DFT results

PET-OMat-S (machine-learned potential) gives GeSc2Te4 (I-4m2, no. 119) (remark: without LO-TO splitting) a maximum zone-center phonon frequency (no LO-TO splitting) of 217 1/cm. MACE-MPA-0 (machine-learned potential) predicts that CHfN2Zr2 (P3m1, no. 156) (remark: without LO-TO splitting) has a maximum zone-center phonon frequency (no LO-TO splitting) of 517 1/cm. DFT (PBE) gives Co2IrNi (P4/mmm, no. 123) (at 12 GPa) a volume per atom of 11.4 A^3/atom. DFT (PBEsol) gives GeO8Si2Sn (Pmmm, no. 47) a unit-cell edge length a of 2.868 Å, a b-axis lattice constant of 6.192 Å, a lattice parameter c of 6.298 Å, a mass density of 5.576 g/cc and an average nearest-neighbour interatomic distance of 1.826 Å. DFT (PBE) predicts that Pb3Sn (Fm-3m, no. 225) has a D(E) averaged from about 0.2 eV below to about 0.2 eV above EF of 0.564 states/eV per atom. DFT (PBE) predicts that a sheet of InS has a theoretical bandgap of 1.97 eV. DFT (LDA) predicts that Cd3Ga2O8Sn (Cm, no. 8) (-1.2% biaxial strain in the (001) plane) has a unit-cell edge length a of 17.78 Å, a b-axis lattice constant of 3.276 Å, a lattice parameter c of 5.978 Å, a mass density of 6.942 g/cc, an average nearest-neighbour interatomic distance of 1.999 Å and a shortest center-to-vertex distance in the Cd coordination polyhedron of 2.107 Å. PET-MAD-S 1.6 (machine-learned potential) gives Cu2GaSr (R-3m, no. 166) (+1% uniaxial strain along [0001]) a volume per atom of 20.8 A^3/atom. In the lab, unstrained Cu2GaSr (R-3m) shows a volume of 20.96 Å³/atom (diffraction).